Calculated properties

formula  space group  system  theory  volume [Å³ per atom]  expt.
orthorhombic Ge4 Ir5 Ni3  Pmm2  -  r2SCAN  14  -
rhombohedral lead metaniobate  R3  -  PET-OMAD-S (machine-learned potential)  14  PbNb2O6 (R3m): volume 13.62 Å³/atom (diffraction)
gallium-II  I-43d  -0.5% biaxial strain in the (111) plane  PET-OMAD-S (machine-learned potential)  18  unstrained Ga (Cmcm): volume 18.63 Å³/atom (220 K, diffraction)
hexagonal Ag1 Ge1 La3 S7  P63  -  PBE  23  -
tetragonal Cl5 Li2 Lu1  I4/m  -0.75% uniaxial strain along [110]  MACE-MPA-0+D3(BJ) (machine-learned potential)  23  -
trigonal Bi1 In2 La1 O6  P-3m1  -  PET-OMat-S (machine-learned potential)  16  -
hexagonal titanium arsenide  P63/mmc  -  PBEsol  17  -
half-Heusler YAuSn  F-43m  -  PBEsol  24  YAuSn (P63mc): volume 22.87 Å³/atom (diffraction)
Fe8Co7Ni  P4/mmm  at 3 GPa  MACE-MPA-0 (machine-learned potential)  12  -
AuAg2Bi2  Cmce  -  PBEsol  23  -
PbTe  Cmcm  -  PBEsol  34  PbTe (Fm-3m): volume 33.61 Å³/atom (298 K, diffraction)
Y2CuO4  I4/mmm  -  MACE-MPA-0 (machine-learned potential)  13  -
monoclinic Co2 Ni1 Pt1 Si4  Pm  -  MACE-MPA-0 (machine-learned potential)  13  -
ZrGe2SiO8  Cmm2  -  rigid-ion Morse (force field)  10  -
orthorhombic ordered Hf0.25Zr0.25Ti0.5Se2  Pmm2  -  PBEsol  21  -
LiBeAs  P4/nmm  -2% uniaxial strain along [100]  WC  14  unstrained LiBeAs (P4/nmm): volume 14.57 Å³/atom (diffraction)
trigonal Al1 Ga5 P6  P3m1  -  PBEsol  21  -
monoclinic ordered Mg1.5Zn1.5Al2N4  C2  -1.5% uniaxial strain along [010]  PBEsol  11  -
Ba2TiNbO6  P4/mmm  +2% uniaxial strain along [100]  PBE  14  -
tetragonal As1 Li2 O6 Ta1  P4/m  -  PBE  11  -
hexagonal Na1 Pb1 Si1  P63/mmc  -  PBEsol  23  -
Pb2SeTe  P2/m  P4/mmm order  r2SCAN  32  -
hexagonal Al2 V1  P6/mmm  -  LDA  14  -
cubic LAO  Pm-3m  -1.5% uniaxial strain along [111]  PBEsol  11  unstrained LaAlO3 (Pm-3m): volume 11.08 Å³/atom (diffraction)
HfZr2N3  Immm  +1% biaxial strain in the (100) plane  PET-OMat-S (machine-learned potential)  12  -
trigonal As1 Ga1 In3 N3  P3m1  -  GFN1-xTB (tight binding)  18  -
tetragonal ordered Mg1.5Cd1.5As2  P-42m  -  PBEsol  24  -
orthorhombic Cr4 Si1 Sm1  Cmmm  -  PBE  15  -
NbPtNi  Imm2  -  PBEsol  14  -
stage-2 lithiated graphite (LiC12)  -  -  vdW-DF-cx  9  -
orthorhombic Mo1 O9 W2  Cmmm  -  PBE  15  -
tetragonal aluminum tantalate  P-4m2  -  LDA  10  AlTaO4 (C2/m): volume 11.73 Å³/atom (diffraction)